Calculated properties

Formula; Space group; Case; Functional; Remark; Work function [eV]; measured
CrB-type ZrNi; -; (001) surface, 12.2 Å film; DFT (PBE); -; 3.85; -
RuNiGe2; P4/mmm, no. 123; (110) surface, 4.3 Å film; DFT (PBE); -; 4.77; -
L12 Ni3Fe; Pm-3m, no. 221; (111) surface, 8.2 Å film; revPBE; -; 4.86; -
FeB; -; (001) film, about 7 Å thick, with Ga for the outermost B; DFT (PBE); -; 4.22; -
VMoO2; P-3m1, no. 164; (10-10) surface, 9.5 Å film; DFT (PBE); doubtful: the cells may differ in a second way, such as a distortion that only some of them made, so their differences needn't come from the stated change; 4.02; -
AuCuSnBi; P3m1, no. 156; (11-20) surface, 6.7 Å film; DFT (PBE); -; 4.43; -
PdSe2; Pa-3; (001) surface, 12.5 Å film; DFT (PBE); -; 4.93; PdSe2 (puckered pentagonal layered, Pbca): work function = 4.88 eV (film, 20 layers, Kelvin probe force microscopy)
C49 titanium disilicide; Cmcm, no. 63; (001) surface, 9.0 Å film; rVV10; -; 4.64; TiSi2 (Fddd): work function = 4.1 eV
HfZrSn2Se8; -; two-dimensional (2D) nanosheet; DFT (PBE); -; 5.85; -
Ti3CN2; C2/m, no. 12; (100) surface, 9.0 Å film; DFT (r2SCAN); -; 3.55; -
B2 LiAg; -; (110) surface, 9.0 Å film; DFT (PBE); -; 3.47; -
CrB-type NbB; Cmcm; (001) surface, 4.8 Å film; DFT (PBEsol); -; 3.75; NbB (Cmcm): work function = 3.61 eV (298 K)
Ti2TaAl3; Pmmm, no. 47; (110) surface, 6.9 Å film; RPBE; -; 4.08; -
Ti3SeS2; Cm; (010) surface, 8.2 Å film; DFT (r2SCAN); -; 3.65; -
VPtNi; Imm2; (010) surface, 5.5 Å film; DFT (PBEsol); -; 4.58; -
NiAuSn8; C222; (010) surface, 17.5 Å film; DFT (PBE); -; 4.04; -
copper(II) telluride (CuTe); -; arsenic-on-tellurium substitution (AsTe) in a sheet, 1 in 16; DFT (r2SCAN); doubtful; 4.71; -
Rh2S3; R-3c; (0001) surface, 5.3 Å film; DFT (PBE); -; 5.02; -
EuGe2-type CaSi2; P-3m1; (11-20) surface, 3.9 Å film; DFT (PBE); -; 4.17; -
NbWSi4; C2/m, no. 12; (100) surface, 4.0 Å film; DFT (PBE); -; 4.38; -
CoNiSi4; R-3m, no. 166; (11-20) surface, 7.5 Å film; DFT-LDA; -; 5.19; -
TaAl; P4/mmm, no. 123; (110) surface, 11.9 Å film; DFT (PBEsol); -; 4.23; -
LiZrNbCu; Pmm2, no. 25; (010) surface, 6.5 Å film; DFT (r2SCAN); -; 3.94; -
SrPdPtAs2; P4/nmm, no. 129; (110) surface, 6.6 Å film; DFT (PBEsol); -; 4.02; -